Q: What does r2SCAN give for the calcium yttrium aluminum antimonide Ca3YAlSb4 (No. 62) (without spin polarization)?
A: The crystal density is 4.43 g/cm^3 and the E_coh is 3.74 eV per atom.

Q: What does r2SCAN+rVV10 give for the nickel platinum sulfide NiPtS2 (No. 10)?
A: The magnetization M is 0.00 μ_B/atom.

Q: What does r2SCAN+rVV10 give for CaPb2SnTe4 (P4/mmm)?
A: The B0 is 45 GPa.

Task: estimate the r2SCAN+U result for the strontium nickel oxide Sr4Ni2O7 (No. 12).
Answer: B0 113 GPa

Task: estimate the r2SCAN result for the vanadium phosphide V2P (No. 58).
Answer: site magnetic moment (max.) 0.82 μ_B, magnetisation μ0M 0.00 T and abs((N_↑ − N_↓)/(N_↑ + N_↓)) at EF 0.00 %

Q: What does r2SCAN+U give for the aluminum ruthenium vanadium oxide AlRuVO5 (No. 129)?
A: The crystal density is 4.39 g/cm^3 and the formation energy with respect to competing phases is 250 meV atom⁻¹.

Task: estimate the r2SCAN result for intermetallic FeCo3Al4 (No. 123).
Answer: crystal density 6.12 g/cm^3, formation energy with respect to competing phases 24 meV atom⁻¹, E_coh 4.59 eV per atom and density of states at the Fermi level 0.31 per eV per atom

Q: What does r2SCAN give for the strontium thulium silicide Sr3Tm2Si5 (No. 63) (remark: 4f moments left out)?
A: The magnetization M is 0.00 μ_B/atom.

Q: What does r2SCAN give for CuAsO3 (No. 52)?
A: The cell volume per atom is 17.7 Å^3/atom.

Q: What does HSE06 give for Cr2CdSeS3 (No. 44)?
A: The calculated minimum direct energy gap is 1.90 eV.

Task: estimate the r2SCAN+D4 result for Bi4As2Te3 (No. 164).
Answer: magnetization M 0.00 μ_B/atom

Q: What does r2SCAN+rVV10 give for TlNi2Te3 (P-3m1)?
A: The crystal density is 8.19 g/cm^3, the formation energy with respect to competing phases is -9 meV atom⁻¹, the E_coh is 3.54 eV per atom and the density of states at the Fermi level is 0.23 per eV per atom.

Q: What does r2SCAN give for the scandium silicide Sc7Si3 (No. 62) (remark: the magnetic order is undecided)?
A: The site magnetic moment (max.) is 0.18 μ_B, the magnetisation μ0M is 0.01 T, the abs((N_↑ − N_↓)/(N_↑ + N_↓)) at EF is 6 % and the energy advantage of parallel spin alignment over the best alternative arrangement is 1 meV per magnetic atom.

Q: What does r2SCAN give for La3Au5Si2 (P3m1)?
A: The formation energy per atom is -0.81 eV per atom.

Measurements on Cr2SiO4 (Fddd) find a volume of 10.89 Å³/atom (diffraction).
Q: What does r2SCAN+U+rVV10 give for Cr2SiO4 (No. 70)?
A: The cell volume per atom is 10.8 Å^3/atom.

Q: What does r2SCAN give for the manganese palladium arsenide Mn2Pd4As (No. 115)?
A: The site magnetic moment (max.) is 4.07 μ_B, the magnetisation μ0M is 0.00 T, the abs((N_↑ − N_↓)/(N_↑ + N_↓)) at EF is 0.00 % and the energy advantage of parallel spin alignment over the best alternative arrangement is -9 meV per magnetic atom.

Q: What does derived from VASP (r2SCAN) and from the RPA on formation and cohesion (on r2SCAN's orbitals) give for the copper vanadium oxide Cu3VO4 (No. 15)?
A: The RPA correction to the DFT formation energy is 0.07 eV per atom.

Task: estimate the r2SCAN+rVV10 result for FeY4As4O (No. 166).
Answer: site magnetic moment (max.) 2.96 μ_B, magnetisation μ0M 0.00 T, abs((N_↑ − N_↓)/(N_↑ + N_↓)) at EF 0.00 % and energy advantage of parallel spin alignment over the best alternative arrangement -110 meV per magnetic atom

Q: What does r2SCAN give for Sr2NiRh2 (P-3m1)?
A: The B0 is 38 GPa.

Q: What does r2SCAN+rVV10 give for the nickel copper phosphide NiCu4P3 (No. 9) (without spin polarization)?
A: The formation energy per atom is -0.12 eV per atom.

Q: What does r2SCAN give for the calcium niobium sulfide CaNb2S6 (No. 1)?
A: The crystal density is 3.35 g/cm^3, the formation energy with respect to competing phases is 79 meV atom⁻¹, the E_coh is 4.93 eV per atom and the density of states at the Fermi level is 0.20 per eV per atom.

In experiments on MnFeAl2 (alloy, Pm-3m), the saturation moment per atom is 0.44 μB (2 K, SQUID).
Q: What does r2SCAN give for intermetallic MnFeAl2 (No. 47)?
A: The site magnetic moment (max.) is 3.29 μ_B, the magnetisation μ0M is 0.00 T and the abs((N_↑ − N_↓)/(N_↑ + N_↓)) at EF is 0.00 %.

Q: What does r2SCAN give for the gadolinium zirconium oxide GdZrO4 (No. 14) (remark: the magnetic order is undecided)?
A: The magnetization M is 0.00 μ_B/atom.

Task: estimate the AFQMC on cohesion (with the RPA's size correction) result for MgSb2O6 (No. 136).
Answer: auxiliary-field QMC cohesive energy E_coh 4.55 eV per atom and proportion of the cohesion energy arising from correlation effects 47 %

Task: estimate the r2SCAN result for Mn4BeAlB4 (Pmma).
Answer: cell volume per atom 9.0 Å^3/atom

Task: estimate the r2SCAN+U result for MnNi2GeO6 (No. 148).
Answer: cell volume per atom 9.6 Å^3/atom

Q: What does r2SCAN+rVV10 give for ReYNSeF2 (No. 2)?
A: The calculated electronic band gap is 1.14 eV.

Q: What does r2SCAN give for Mg4Ni2GeO8 (I4/mmm)?
A: The calculated minimum direct energy gap is 2.89 eV.

Q: What does PBEsol give for intermetallic AcFeNi2 (No. 166)?
A: The elastic shear modulus is 39 GPa and the Young's modulus is 102 GPa.

Task: estimate the r2SCAN result for Hf3SiC2 (P63/mmc).
Answer: formation energy per atom -0.95 eV per atom

Task: estimate the r2SCAN+U result for the nickel iron oxide Ni6FeO7 (No. 5).
Answer: formation energy per atom -1.25 eV per atom

Q: What does BEEF-vdW against the same mixture relaxed again give for GeRu2O5 (C2/c) (compare: mixture)?
A: The reaction energy for formation from competing phases with the BEEF-vdW functional is 123 meV atom⁻¹.